Crystal  Symmetry  System  Functional  Remark  Highest Γ-point phonon frequency [cm^-1]  expt.
Pb2Ge2STe3  R3m  -  PET-OMat-S (machine-learned potential)  without LO-TO splitting  203  -
CdIn4P4S  R3m  -  r2SCAN  without LO-TO splitting  331  -
rubidium thallium potassium hydride Rb2TlKH4  Cmmm  using the CsRb2KH4 cell parameters  r2SCAN  without LO-TO splitting  722  -
Cu2SnSiS4  I-42m  using the Cu2CoSiS4 cell parameters  PBEsol  without LO-TO splitting  595  -
ZnGa4P4S  R3m  -  r2SCAN  without LO-TO splitting  385  -
GaAlSb2  P2/m  -  r2SCAN  without LO-TO splitting  386  -
lithium indium chloride Li2InCl3  Immm  -  r2SCAN  without LO-TO splitting  347  -
ZnO  F-43m  -2.4% uniaxial strain along [110]  CHGNet 0.3.0 (machine-learned potential)  without LO-TO splitting  353  unstrained ZnO (P63mc): highest zone-centre phonon 551.7 cm⁻¹ (single crystal, 10 K, inelastic neutron scattering)
calcium magnesium cadmium oxide CaMg2CdO4  Cmmm  +3% biaxial strain in (001), no Poisson relaxation  PBEsol  without LO-TO splitting  523  -
CsCl-type potassium hydride  Pm-3m  ε_biax = +1.2% in the (001) plane  r²SCAN+D4  without LO-TO splitting  429  -
carbon dioxide (CO2)  P42/mnm  -  PBEsol+D3  without LO-TO splitting  2365  CO2 (alpha-CO2 (cubic), Pa-3): highest zone-centre phonon 2344 cm⁻¹ (film, 65 K, infrared transmission spectroscopy)
AlB2N3  Cm  -  rev-vdW-DF2  without LO-TO splitting  1289  -
Li2Ta2SeS3  P3m1  +0.75% axial strain in the [1-100] direction  r2SCAN  without LO-TO splitting  451  -
SbTe5  P2/m  ε_biax = +3% in the (001) plane  LDA  without LO-TO splitting  141  -
ordered GeS1.5Te0.5  P3m1  -  r²SCAN+rVV10  without LO-TO splitting  394  -
hafnium ruthenium silicide HfRu2Si  Fm-3m  -  PBEsol  without LO-TO splitting  249  -
europium vanadium nickel arsenide EuVNiAs2  I-4m2  -  r2SCAN  without LO-TO splitting  321  -
Na-Sr-Cd-Bi compound NaSrCdBi  F-43m  -  LDA  without LO-TO splitting  144  -
CdGaAsS  R3m  -  PBEsol  without LO-TO splitting  309  -
TiCoGe  P-62m  +3.6% biaxial strain in the (0001) plane  HSE06  without LO-TO splitting  315  -
ordered Mg0.8Zn0.2O  Immm  -  rigid-ion Morse (force field)  without LO-TO splitting  676  -
aluminum arsenate (AlAsO4)  P2/c  -  HSE06  without LO-TO splitting  860  -
Ta2Li  P21/m  -  MACE-MPA-0 (machine-learned potential)  without LO-TO splitting  353  -
RhB  P-6m2  -  PBEsol  without LO-TO splitting  530  -
La4TeSe3At4  Cm  -  rVV10  without LO-TO splitting  169  -
CdZn4SeTe4  R3m  -  PET-MAD-S 1.6 (machine-learned potential)  without LO-TO splitting  220  -
AlAsGeSe  P3m1  -  r²SCAN+D3(BJ)  without LO-TO splitting  421  -
LaCuAl2Ga  I4mm  -3% biaxial strain in the (001) plane  r2SCAN  without LO-TO splitting  301  -
TiAl3-type NbGa3  -  +1.6% axial strain in the [001] direction  PBEsol  without LO-TO splitting  252  -
Cs2PdH3Cl  Amm2  -  LC-ωPBE  without LO-TO splitting  2063  -
ZnBe4SSe4  I-4m2  -  PET-MAD-S 1.6 (machine-learned potential)  without LO-TO splitting  598  -
spinel nickel germanate  -  ε_biax = -2% in the (001) plane  rigid-ion Morse (force field)  without LO-TO splitting  914  -